{"formula": "Na3AsTe3", "sg": "#198", "xc": "r2SCAN+rVV10", "volume [Å³/atom]": 30}
{"formula": "VFeCuB6", "sg": "P63/mmc", "xc": "DFT (r2SCAN)", "volume [Å³/atom]": 8}
{"formula": "LuCuS2", "sg": "P2/m", "experiment": "LuCuS2 (Pnma): volume = 20.06 Å³/atom (diffraction)", "xc": "DFT (r2SCAN)", "volume [Å³/atom]": 20}
{"formula": "Ti2TaC3", "sg": "Cmmm", "xc": "DFT (r2SCAN)", "volume [Å³/atom]": 10}
{"formula": "NaTaPd6", "sg": "#123", "xc": "DFT (r2SCAN)", "volume [Å³/atom]": 16}
{"formula": "MgAl2GeAs4", "sg": "#82", "xc": "r2SCAN+rVV10", "volume [Å³/atom]": 24}
{"formula": "Hf2OsC", "sg": "#166", "xc": "DFT (r2SCAN)", "volume [Å³/atom]": 15}
{"formula": "Tb2Ir3Si", "sg": "#194", "xc": "DFT (r2SCAN)", "volume [Å³/atom]": 17}
{"formula": "V4C3Te", "sg": "P63/mmc", "xc": "DFT (r2SCAN)", "volume [Å³/atom]": 11}
{"formula": "Cs2Ge2SiO7", "sg": "#1", "xc": "r2SCAN+rVV10", "volume [Å³/atom]": 18}
{"formula": "Sr12CoMo11O48", "sg": "#5", "xc": "r2SCAN+U", "volume [Å³/atom]": 15}
{"formula": "Cs2MgAuAs", "sg": "#129", "xc": "DFT (r2SCAN)", "volume [Å³/atom]": 36}